titanium monosilicide (space group No. 65)
functional: BLYP
density of states N(E) averaged over approximately EF ± 0.4 eV: 0.584 states/eV per atom

HfTi2N3 (space group No. 164)
functional: DFT (PBEsol)
density of states N(E) averaged over approximately EF ± 0.2 eV: 0.371 states/eV per atom

YNbO4 (space group P2/c), (001) surface, 7.9 Å film
functional: DFT (PBE)
conduction band minimum below the vacuum level: 3.48 eV

Hf2ZrTiO8 (space group P-42m), Ta substituting for Zr, 1 in 4
functional: DFT (PBEsol)
ΔE_sub: 2.93 eV

Si2C3 (space group No. 166), B_C (next to 4 Si), 16.7% B
functional: DFT (PBEsol)
length of lattice vector a: 3.000 Å
c lattice constant: 38.00 Å
mean dopant–neighbour distance over the 4 closest atoms: 1.957 Å
relative change in volume per atom: 3.551 %

sulfur (space group No. 154), Bi_S, 1 in 27
functional: DFT (PBE)
mean dopant–neighbour distance over the 2 closest atoms: 2.565 Å
relative change in volume per atom: 1.940 %

HgZnTe2 (space group R3m), (11-20) surface, 8.8 Å film
functional: DFT-LDA
valence band maximum below the vacuum level: 5.22 eV

hafnium oxide (space group No. 137), Ta_Hf, 1 in 8
functional: HSE06 hybrid DFT
theoretical maximum gap around the Fermi energy: 3.955 eV
theoretical energy gap between occupied and unoccupied states: 1.461 eV
cell spin magnetic moment: 1 Bohr magnetons
maximum spin magnetic moment on a single atom: 0.744 Bohr magnetons
experiment: undoped HfO2 (phase not stated): band gap = 5.68 eV

Bi4Se3S2Te (space group No. 8)
functional: revTPSS
remark: doubtful: the gap is so narrow that the bands may be inverted
reciprocal of the direction-averaged inverse hole effective mass: 0.175 m0

YNi2Pt3 (space group No. 65)
functional: DFT (PBEsol)
magnetic moment: 0.03 μB per atom

ordered GeS0.5Se0.5 (space group No. 11), isolated sheet, 3 layers
functional: r2SCAN meta-GGA
valence band maximum below the vacuum level: 4.86 eV
experiment: GeS0.5Se0.5 (alloy, Pnma): ionisation energy = 5.6 eV (XPS)

ordered Cd0.5Mg0.5O(10-10) (space group No. 166), 3.6 Å film
functional: DFT (PBEsol)
conduction band minimum below the vacuum level: 4.52 eV